{"formula": "FePd₃Zn₂", "sg": "P4/mmm, tetragonal", "xc": "r2SCAN meta-GGA", "volume per atom [Å^3/atom]": 14}
{"formula": "Pb₂CrTaO₆", "sg": "Fm-3m, cubic", "xc": "r²SCAN+U", "volume per atom [Å^3/atom]": 13}
{"formula": "U2VSe6", "sg": "C2/m", "xc": "r²SCAN+rVV10", "volume per atom [Å^3/atom]": 28}
{"formula": "TaNbB₄", "sg": "Immm, orthorhombic", "xc": "r2SCAN meta-GGA", "volume per atom [Å^3/atom]": 9}
{"formula": "CaCu2In", "sg": "Pnma", "xc": "r2SCAN meta-GGA", "volume per atom [Å^3/atom]": 20}
{"formula": "Mo2NiPt8", "sg": "C2/m", "xc": "r2SCAN meta-GGA", "volume per atom [Å^3/atom]": 15}
{"formula": "Hf₂Si (dihafnium silicide)", "sg": "P6₃/mmc, hexagonal", "xc": "r2SCAN meta-GGA", "volume per atom [Å^3/atom]": 18}
{"formula": "KNiMnS₃", "sg": "P2₁/m, monoclinic", "xc": "r2SCAN meta-GGA", "volume per atom [Å^3/atom]": 22}
{"formula": "La₂Ni₅B₄", "sg": "C2/m, monoclinic", "xc": "r2SCAN meta-GGA", "volume per atom [Å^3/atom]": 13, "experiment": "volume 12.73 Å³/atom (diffraction)"}
{"formula": "Ti₅Ta₂Co₂Zn", "sg": "P4/mbm, tetragonal", "xc": "r2SCAN meta-GGA", "volume per atom [Å^3/atom]": 16}
{"formula": "PbFeF₅", "sg": "C2/c, monoclinic", "xc": "r²SCAN+U", "volume per atom [Å^3/atom]": 16}
{"formula": "Ba₆NiPtAu₂", "sg": "R3, rhombohedral", "xc": "r2SCAN meta-GGA", "volume per atom [Å^3/atom]": 41}
{"formula": "CaMg₂RuH₈", "sg": "P-3m1, trigonal", "xc": "r2SCAN meta-GGA", "volume per atom [Å^3/atom]": 10}
{"formula": "ScMgB4", "sg": "Immm", "xc": "r2SCAN meta-GGA", "volume per atom [Å^3/atom]": 10}
{"formula": "Y2Mg2In", "sg": "R-3m", "xc": "r2SCAN meta-GGA", "volume per atom [Å^3/atom]": 27}
{"formula": "Ti₄Cu₃Ga", "sg": "R-3m, rhombohedral", "xc": "r2SCAN meta-GGA", "volume per atom [Å^3/atom]": 15}
{"formula": "Fr5AuO2Te", "sg": "P4/mmm", "xc": "r²SCAN+rVV10", "volume per atom [Å^3/atom]": 40}
{"formula": "Au14GeSb", "sg": "Amm2", "xc": "r2SCAN meta-GGA", "volume per atom [Å^3/atom]": 18}
{"formula": "CsRbSiTeSe₂", "sg": "C2/m, monoclinic", "xc": "r²SCAN+rVV10", "volume per atom [Å^3/atom]": 37}
{"formula": "Ba₂Pd₂Sn", "sg": "C2/c, monoclinic", "xc": "r2SCAN meta-GGA", "volume per atom [Å^3/atom]": 28}
{"formula": "MnSc2Se4", "sg": "C2/m", "xc": "r2SCAN meta-GGA", "volume per atom [Å^3/atom]": 23}
{"formula": "NaDyS₂", "sg": "R-3m, rhombohedral", "xc": "r2SCAN meta-GGA", "volume per atom [Å^3/atom]": 23}
{"formula": "La₄Co₂Pd", "sg": "I-42d, tetragonal", "xc": "r2SCAN meta-GGA", "volume per atom [Å^3/atom]": 25}
{"formula": "Sr₂CeCrO₆", "sg": "P2₁/c, monoclinic", "xc": "r²SCAN+U", "volume per atom [Å^3/atom]": 14}
{"formula": "La₅Rh₁₅B₄", "sg": "P4/mmm, tetragonal", "xc": "r2SCAN meta-GGA", "volume per atom [Å^3/atom]": 16}
{"formula": "Rb₂TeI₆ (rubidium hexaiodotellurate)", "sg": "Fm-3m, cubic", "xc": "r²SCAN+rVV10", "volume per atom [Å^3/atom]": 43}
{"formula": "Cs₃Cd₂GeCl₉", "sg": "P-3m1, trigonal", "xc": "r²SCAN+rVV10", "volume per atom [Å^3/atom]": 29}
{"formula": "Sc₆As₂SeS₃", "sg": "C2/m, monoclinic", "xc": "r2SCAN meta-GGA", "volume per atom [Å^3/atom]": 19}
{"formula": "K4La3PuS8", "sg": "R-3m", "xc": "r²SCAN+rVV10", "volume per atom [Å^3/atom]": 28}
{"formula": "LaY₅Ag₆", "sg": "Cmmm, orthorhombic", "xc": "r2SCAN meta-GGA", "volume per atom [Å^3/atom]": 24}
{"formula": "SrAu4Zn", "sg": "C2/m", "xc": "r2SCAN meta-GGA", "volume per atom [Å^3/atom]": 21}
{"formula": "K2PtBr4", "sg": "P4/mmm", "xc": "r²SCAN+rVV10", "volume per atom [Å^3/atom]": 32}